[rev-vdW-DF2] trigonal Se in P3121: volume per atom = 25.2 Å³/atom [experiment: volume 27.26 Å³/atom (diffraction)]
[SevenNet-l3i5 (machine-learned potential)] Nb4WCr in P4/mmm: compression modulus = 197 GPa
[MACE-MPA-0 (machine-learned potential)] Rb4AuICl2 in P2/m: compression modulus = 13 GPa
[PET-MAD-S 1.6 (machine-learned potential)] CdBe3STe3 in R3m: softest optical mode frequency at q = 0 (negative if unstable) = 70.55 1/cm
[HSE] galena (PbS), uniaxial [110] strain of +1%: volume per atom = 26.7 Å³/atom [experiment: unstrained PbS (Fm-3m): volume 25.86 Å³/atom (120 K, diffraction)]
[GGA-PBEsol] Li2BeZnSb2 in P-4m2 (remark: doubtful): static dielectric constant κ = 16.8
[r²SCAN] Ba4TeSe3 in R-3m: static dielectric constant κ = 12.2
[PBEsol+DMFT] CoPtSe4 in P2/m: computed band gap = 0.00 eV
[SevenNet-0 (machine-learned potential)] AlPO2S2 in P1 (remark: without LO-TO splitting): highest optical phonon frequency at Γ = 969 1/cm
[PET-OMat-S (machine-learned potential)] NbAl7 in Fm-3m: ΔE_f = -0.12 eV/atom
[r²SCAN] AuSn2 in Pnnm, +3% biaxial strain in the (010) plane: maximum distance from Au to its first-shell neighbors = 2.769 angstrom, strain perpendicular to the (010) plane = -3.724 %
[HSE12s] MgScAuCu in F-43m: density of states within about 0.2 eV of the Fermi energy = 0.503 states/eV per atom, avg. Fermi velocity v_F = 6.771 10⁵ m/s
[N12] Hg4CdSeTe4 in R3m: ΔE_f = -0.19 eV/atom
[r²SCAN] LaGaSe2 in Pmn21: softest optical mode frequency at q = 0 (negative if unstable) = 46.22 1/cm
[rVV10] Rh2Cl2I3Br in P1 (remark: doubtful): hole effective mass (harmonic mean over directions) = 2.796 m_e
[r2SCAN+D3(BJ)-ATM] Hf2Se4IBr3 in P1: effective mass of electrons = 0.64 m_e
[r²SCAN] BaGeP2 in I-42d: ΔE_f = -0.71 eV/atom
[HSE06+D3(BJ)] LiHgBr3 in C2/m, -1% (001) biaxial strain (remark: without LO-TO splitting): highest optical phonon frequency at Γ = 295 1/cm
[HSE06+D3(BJ)] Sc2SiGeTe6 in R3: elastic stiffness constant C13 = 15.44 GPa, elastic stiffness constant C33 = 44.52 GPa, elastic stiffness constant C44 = 18.65 GPa, isotropic Poisson ratio (VRH) = 0.216
[r²SCAN] Ta2WAl3 in R-3m: density of states within about 0.2 eV of the Fermi energy = 0.561 states/eV per atom, intraband plasma frequency ω_p (isotropic average) = 3.965 eV, ab-plane unscreened plasma frequency = 3.992 eV, Drude plasma energy ħω_p along the c axis = 3.908 eV, direction-averaged resistivity scaling figure of merit (ρ_0λ) = 13.73 10⁻¹⁶ Ω m², ρ_0λ within the basal plane = 13.90 10⁻¹⁶ Ω m²
[HSE] MgZrPdCu in F-43m: computed band gap = 0.00 eV
[HSE06+BSE] tetragonal SiS2 in I-42d, uniaxial [110] strain of +2.25%: lowest direct exciton binding energy = 0.313 eV, lowest dipole-allowed exciton energy = 4.120 eV, n_BSE(589 nm) = 2.485
[rVV10] rock salt ZrN, strained +6.75% in shear between [001] and [110]: density of states within about 0.2 eV of the Fermi energy = 0.335 states/eV per atom, avg. Fermi velocity v_F = 9.688 10⁵ m/s, shear stress τ = 7.516 GPa
[GGA-PBEsol] AgZnVO4 in I-4: compression modulus = 64 GPa